DFT results

| formula | space group | case | theory | remark | result | lab value |
|---|---|---|---|---|---|---|
| AlAs | - | - | GW (G₀W₀@PBE) | - | calculated energy band gap 1.94 eV | band gap = 2.16 eV (approximate) |
| C14 TaCo₂ | P6₃/mmc | (10-10)-oriented surface, 12.4 Å thick film | PBE | - | N(E) within ~0.2 eV of EF 1.416 states/eV per atom; spin polarisation near the Fermi level -1.48 %; maximum spin magnetic moment on a single atom 0.814 μB | - |
| ZrMoWN₃ | Cmc2₁ | - | PBEsol | - | E_form -0.89 eV atom⁻¹ | - |
| Hf₃SnSe₈ | - | ultrathin sheet | PBEsol | - | calculated energy band gap 0.00 eV | - |
| Sb4SSe2Te3 | - | Br substituting for Se (6-fold site) in a sheet, 1 in 4 | PBE | doubtful | vacuum work function 4.23 eV | - |
| Al₂B₄N₃P₃ | Cm | - | PET-OMat-S (machine-learned potential) | - | V/N 10.6 Å3/atom | - |
| Ni₂In₃ | P-3m1 | - | PBE | doubtful: it includes the strain energy of another functional's geometry | E_form -0.15 eV atom⁻¹ | formation enthalpy = -103.6 kJ/mol (298.15 K, experimental value quoted from Schmid) |
| HfTi2VO8 | P2/m | - | PBEsol | - | calculated energy band gap 0.00 eV | - |
| HfWN2 | P-6m2 | (11-20) surface, 7.3 Å film | PBE | - | vacuum work function 4.24 eV | - |
| beta-Ga2O3 | C2/m | (100) surface, 17.9 Å film | PBEsol | - | electron affinity (EA) 4.86 eV | electron affinity = 4 eV (single crystal, (100) face, photoemission spectroscopy) |
| B5P3As2 | Imm2 | S substituting for P (site 2 of 2), 1 in 9 | PBEsol | - | ΔE_sub 1.66 eV | - |
| LiCrPBr | P3m1 | (11-20)-oriented surface, 3.5 Å thick film | PBE | - | vacuum work function 4.82 eV | - |
| rock-salt LaS | Fm-3m | - | PBE | - | V/N 25.4 Å3/atom | volume = 24.24 Å³/atom (diffraction) |
| ordered AlTe₀.₅Se₀.₅ | - | ultrathin sheet | r²SCAN+D4 | - | electron affinity (EA) 3.62 eV | - |
| ordered LiAl₀.₅In₀.₅Se₂ | I-4 | - | PET-OMAD-S (machine-learned potential) | - | bulk modulus 36 GPa | - |
| ordered In₀.₂₅Ga₀.₇₅N | P3m1 | - | PBEsol | - | V/N 12.3 Å3/atom | - |